crystal  space group  system  theory  remark  result  expt.
MnIr3  P63/mmc  -  r2SCAN  -  formation energy -0.20 eV atom⁻¹  -
Y3Co2B2N3  I4/mmm  -  r2SCAN  -  atomic volume 11.9 Å³/atom  -
Mg2SnSiAs4  I-4  -  HSE06  -  calculated Eg (direct) 1.90 eV  -
LaNi2Rh3(20-21)  P6/mmm  non-spin-polarized  r2SCAN  -  surface energy σ 1.94 J/m2  -
Zr8Rh7Bi8  P-42m  -  r2SCAN  -  formation energy -0.76 eV atom⁻¹  -
Ni8O7(O2)  R-3m  -  r²SCAN+U+rVV10  -  B0 213 GPa  -
AgBiOTe  P4/nmm  -  HSE06  -  atomic volume 21.1 Å³/atom  -
ZnIn2SiP4  Pc  -  r²SCAN+rVV10  -  formation energy -0.36 eV atom⁻¹  -
VO2(M)  -  -  r2SCAN  -  ρ 4.72 g cm⁻³; ΔE vs. competing phases 15 meV per atom; cohesive energy of the solid 6.07 eV atom⁻¹  density 4.65 g/cm³, cohesive energy 5.96 eV per atom (heats of formation)
La2TiVO6  P21/c  -  r²SCAN+U  -  ρ 6.32 g cm⁻³; ΔE vs. competing phases -33 meV per atom  -
K5NbO5  C2/c  (010) surface  r2SCAN  on (010), next to K and O  H2 dissociated-state energy with the fragments next to each other (r2SCAN meta-GGA) -1.13 eV  -
CsBiO2  Pbcm  -  r2SCAN  -  modulus of elasticity in shear 8 GPa; elastic modulus (E) 20 GPa  -
K3TlNbO3F3  P4mm  -  r²SCAN+rVV10  -  ρ 4.62 g cm⁻³; ΔE vs. competing phases 21 meV per atom; cohesive energy of the solid 4.79 eV atom⁻¹  -
clathrate-II CsNa2Si17  -  -  r2SCAN  -  net magnetic moment μ 0.00 μB/atom  -
HfZn3(111)  Pm-3m  sites: 1  RPA, on RPBE's structures  -  RPA adsorption energy of H -0.41 eV  -
BaNi2P4(101)  Cccm  non-spin-polarized  r2SCAN  -  work function 3.86 eV  -
Ba3V6O17(O2)  P1  -  r2SCAN  -  net magnetic moment μ 0.00 μB/atom  -
CuPt3O6  Cmmm  -  r2SCAN  -  atomic volume 11.2 Å³/atom  -
Ag3HfF7  Cm  -  HSE06  -  calculated Eg (direct) 3.43 eV; calculated band gap with SOC 3.28 eV  -
BiSb3Te6  R3m  -  HSE06  -  calculated Eg (direct) 0.55 eV; calculated band gap with SOC 0.12 eV  BiSb3Te6 (alloy, R-3m): band gap 0.17 eV (FTIR absorption edge)
ZrCuSi  Pnma  -  r2SCAN  -  atomic volume 15.4 Å³/atom  -
Ag2BeSnS4(110)  I-42m  -  r2SCAN  may be polar  surface energy σ 0.49 J/m2  -
NaTlBi2Ti2O8  P21  -  HSE06  -  calculated bandgap 3.21 eV  -
Pt2SbTe3(001)  C2/m  slab: large  r2SCAN  -  adsorption energy E_ads of C at the r2SCAN level 4.91 eV; r2SCAN Ead(CH3) 0.66 eV; E_ads(C) − E_ads(CH3) (r²SCAN) 4.25 eV  -